Formula, Space group, System, Functional, Remark, ω_max(Γ) [cm^-1], measured
TiW2C2, Immm, on the lattice of TiNb2C2, DFT (PBEsol), without LO-TO splitting, 661, -
Pd7Li, Fm-3m, -, DFT (PBEsol), without LO-TO splitting, 345, -
rhombohedral Au2SiSb, R3m, -, MACE-MPA-0 (machine-learned potential), without LO-TO splitting, 179, -
trigonal Mg2SiO4, P-3m1, "(0001)-plane biaxial strain: +3%, cell clamped out of plane", r2SCAN+D3(BJ)-ATM, without LO-TO splitting, 964, "unstrained Mg2SiO4 (spinel, Fd-3m): highest zone-centre phonon 837 cm⁻¹ (powder, micro-Raman)"